Simulation summary

compound  space group  case  functional  calculated E_gap [eV]  measured
Sr2ZnPBi  #11  (010) surface, film thickness 6.7 Å  HISS+SOC  1.17  -
La4Se3S  #221  -  r2SCAN+D3(BJ)-ATM  0.00  -
perovskite FeNaF3  -  (100) surface, film thickness 8.5 Å  HISS  4.54  -
ZnSrO2  #62  -  HSE06  3.85  ZnSrO2 (Pnma): band gap = 3.95 eV (nanostructure, optical absorption edge)
PbCo8Mn4Sb3  #221  -  PBEsol  0.00  -
Si3C  #63  -  HSE06  0.00  -
Zn4CdS2Te3  #8  (010) surface, film thickness 4.2 Å  r2SCAN  2.89  -
AlGaAsSb  #160  (11-20) surface, film thickness 10.4 Å  LDA  0.65  -